First-principles data

| crystal | space group | case | theory | remark | computed Eg [eV] | expt. |
|---|---|---|---|---|---|---|
| FeNiF6 | R-3 | at 4 GPa | DFT (r2SCAN) | - | 0.00 | - |
| Al4MnPd2 | R-3m | - | HISS | - | 0.00 | - |
| C18H10Cl2O2S2 | P-1 | pressure: 2 GPa | r2SCAN50 | - | 4.23 | C18H10Cl2O2S2 (P-1) at ambient pressure: optical gap = 2.08 eV (295 K, optical spectroscopy) |
| Ti5Pt3Ni2Ge5 | C2 | - | hybrid DFT (HSE06) | - | 1.06 | - |
| C28H16S2 | P21/c | - | DFT (r2SCAN) | - | 1.96 | - |
| LiNOSn | Pmmn | - | DFT (r2SCAN) | - | 1.74 | - |
| As2In3NaSe2 | P-4m2 | - | PBE0 | - | 1.76 | - |
| ordered Cd0.125Hg0.125Zn0.75Te | Cm | - | PBEsol+D3(BJ) | - | 0.69 | - |
| Ga2SeTe2 | R3m | - | hybrid DFT (HSE06) | - | 0.00 | Ga2SeTe2 (defect zincblende, vacancies without long-range order, F-43m): band gap = 1.27 eV (optical transmission and reflectance) |
| S2Se4Ta2Ti | P3m1 | - | r2SCAN+rVV10 | - | 0.00 | - |
| Pb5SrTe6 | C2/m | (001)-plane biaxial strain: +1.5% | DFT (r2SCAN) | - | 1.33 | - |
| CoFe2Rh6Ti3 | C2/m | - | PBEsol+DMFT | - | 0.00 | - |
| Cd2Hg4S3Se3 | Cm | (100)-plane biaxial strain: -1.6% | DFT (PBEsol) | - | 0.00 | - |
| Nb16CuPt | Cmmm | +2.4% biaxial strain in the (010) plane | HISS+SOC | - | 0.00 | - |
| C5FeTe5 | C2/c | same cell size and shape as C5FeSe5 | MS-PBEl | - | 0.00 | - |
| C2H4N2NiO4 | P21/c | - | HISS | not the ground state | 6.13 | - |